How well do first-principles methods describe SrAlF5 (P21/c)?

Volume: calculated: DFT (r2SCAN) 12.64 Å³/atom; r²SCAN+rVV10 12.44 Å³/atom | experiment: 12.76 Å³/atom (295 K, diffraction)